DFT results

orthorhombic YFO; B3LYP; high-frequency dielectric constant 5.27
inverse spinel cupric ferrite (Imma); HSE06+D3 (remark: D3 may have made this false); high-frequency dielectric constant 5.47
corundum-type Mg$_{4}$Nb$_{2}$O$_{9}$; B3LYP; high-frequency dielectric constant 3.63
BaSm$_{2}$Ti$_{4}$O$_{12}$ (Pm); PBE+D3; high-frequency dielectric constant 6.02
scheelite calcium wolframate; GGA-PBE; high-frequency dielectric constant 3.73; vs experiment: electronic permittivity 3.65 (scheelite, in the basal plane)
cubic double perovskite strontium aluminum niobate; B3LYP; high-frequency dielectric constant 4.01
YGG garnet; GGA-PBEsol; high-frequency dielectric constant 4.20; vs experiment: electronic permittivity 3.72 (garnet)
NaCl-type ytterbium(II) sulfide; HSEsol; high-frequency dielectric constant 7.09
chalcopyrite AgGaS2 (I-42d); r²SCAN+D3; high-frequency dielectric constant 6.26; vs experiment: electronic permittivity 5.7 (optical reflectivity)
lithium triniobate (P2$_{1}$/c), r2SCAN-D4 optimized structure; r2SCAN meta-GGA; high-frequency dielectric constant 5.18
defect stannite HgIn$_{2}$Te$_{4}$; GGA-PBE; high-frequency dielectric constant 11.6; vs experiment: electronic permittivity 8.53 (defect stannite, single crystal, along c, 300 K, infrared reflectivity)
kyawthuite (BiSbO4) (C2/c); r²SCAN+D3; high-frequency dielectric constant 4.98